r2SCAN gives beryllium (P6$_3$/mmc) (+2.4% uniaxial strain along [0001]) a phonon-limited resistivity along the c axis at room temperature of 4.697 μΩ-cm and an electron mean free path λ (300 K) of 66.89 nm. In experiments on unstrained Be (P63/mmc), the resistivity is 4.19 μΩ cm (along c, 293 K, critical evaluation of published data).